DFT results

revPBE+D3 predicts that β-NaFeO2-type LiGaSe2 has a volume of 22.4 Å³ per atom. Measurements on LiGaSe2 (Pna21) find a volume of 22.98 Å³/atom (diffraction). HSE06+D3 predicts that AgVO2(IO3)2 [Pccn, #56] has a volume of 13.6 Å³ per atom. PBE+D3 predicts that La2O2(SO4) [C2/c] has a volume of 13.7 Å³ per atom. revPBE+D3 predicts that La4Cu6MnS10 [P-1, #2] (remark: D3 may have made this false) has a volume of 18.2 Å³ per atom. Experimentally, La4Cu6MnS10 (P-1) has a volume of 19.36 Å³/atom (diffraction). SCAN predicts that full-Heusler Ru2TiSi has a volume of 13.1 Å³ per atom. HSE06+D3 gives HoCoO3 [Pnma] a volume of 9.8 Å³ per atom. When it is measured, the volume is 10.27 Å³/atom (diffraction). DFT (PBE) gives FeB-type LaSi [Pnma] a volume of 25.7 Å³ per atom. In experiments on it, the volume is 25.16 Å³/atom (diffraction). r2SCAN0 predicts that IrSi3 [P63mc, #186] has a volume of 15.0 Å³ per atom. Experiment gives IrSi3 (P63mc) a volume of 13.57 Å³/atom (diffraction). vdW-DF-cx gives CrB-type PrNi a volume of 21.4 Å³ per atom. Experimentally, PrNi (Cmcm) has a volume of 22.06 Å³/atom (diffraction). r2SCAN meta-GGA gives Ag5IO6 [R-3c, #167] a volume of 13.6 Å³ per atom. Measurements on it find a volume of 13.63 Å³/atom (diffraction). r2SCAN0 predicts that BaMnO3 [P63mc, #186] has a volume of 13.5 Å³ per atom. When BaMnO3 (P63/mmc) is measured, the volume is 13.03 Å³/atom (diffraction). PBE0 gives K2Mn(SO4)2·2H2O [P-1, #2] a volume of 12.2 Å³ per atom. In the lab, K2Mn(SO4)2·2H2O (P-1) shows a volume of 11.94 Å³/atom (diffraction). r2SCANh gives B2 NiAl [Pm-3m] a volume of 11.6 Å³ per atom. Measurements on NiAl (Pm-3m) find a volume of 11.96 Å³/atom (diffraction). BEEF-vdW predicts that Ni3TeO6 [R3, #146] has a volume of 10.9 Å³ per atom. In experiments on Ni3TeO6 (R3), the volume is 10.37 Å³/atom (292 K, diffraction). LAK gives calomel (HgCl) a volume of 29.4 Å³ per atom. As measured, HgCl (I4/mmm) has a volume of 27.35 Å³/atom (diffraction). HSEsol predicts that euclase (BeAlSiO4(OH)) has a volume of 8.5 Å³ per atom. Experiment gives BeAlSiO4(OH) (P21/c) a volume of 8.67 Å³/atom (diffraction). DFT (PBEsol) gives chalcopyrite CuInS2 [I-42d, #122] a volume of 20.8 Å³ per atom. Experimentally, it has a volume of 21.04 Å³/atom (diffraction). r2SCAN0 gives Pb4(BO3)2(SO4) [P21/c, #14] a volume of 14.6 Å³ per atom. In the lab, Pb4(BO3)2(SO4) (P21/c) shows a volume of 14.55 Å³/atom (294 K, diffraction). revTPSS gives D022 TiAl3 [I4/mmm] a volume of 15.6 Å³ per atom. LAK predicts that CsYCdSe3 [Cmcm, #63] has a volume of 33.1 Å³ per atom. When it is measured, the volume is 30.91 Å³/atom (153 K, diffraction). OFR2 gives anti-NiAs-type CrH a volume of 6.5 Å³ per atom. vdW-DF-cx gives CdI2-type MgI2 [P-3m1] a volume of 34.1 Å³ per atom. Experimentally, MgI2 (P-3m1) has a volume of 34.18 Å³/atom (150 K, diffraction). revPBE+D3 gives alpha-Li3N a volume of 10.0 Å³ per atom. Experiment gives it a volume of 11.36 Å³/atom (diffraction). optB86b-vdW predicts that β-K2SO4-type Tl2SeO4 has a volume of 18.7 Å³ per atom. Measurements on it find a volume of 18.91 Å³/atom (diffraction). BEEF-vdW predicts that ThCr2Si2-type LaPd2As2 has a volume of 20.2 Å³ per atom. r2SCAN+D4 predicts that Ba2ZnV2O8 [P21/c, #14] has a volume of 15.1 Å³ per atom. In the lab, it shows a volume of 15.12 Å³/atom (diffraction). DFT (PBE) gives CsCl-type YAg a volume of 24.2 Å³ per atom. Measurements on YAg (Pm-3m) find a volume of 23.52 Å³/atom (diffraction). optB88-vdW predicts that NaNO2 [Imm2, #44] has a volume of 13.1 Å³ per atom. As measured, it has a volume of 13.92 Å³/atom (diffraction). SCAN gives Zn2SiO4 [R-3] a volume of 12.3 Å³ per atom. In the lab, it shows a volume of 12.52 Å³/atom (diffraction). revTPSS predicts that FeB-type MnB has a volume of 8.2 Å³ per atom. In the lab, MnB (Pnma) shows a volume of 8.59 Å³/atom (300 K, diffraction). vdW-DF3-opt2 gives Ag2In2GeSe6 [Cc, #9] a volume of 26.2 Å³ per atom. As measured, it has a volume of 25.76 Å³/atom (diffraction). LAK predicts that B33 ZrPd has a volume of 19.9 Å³ per atom.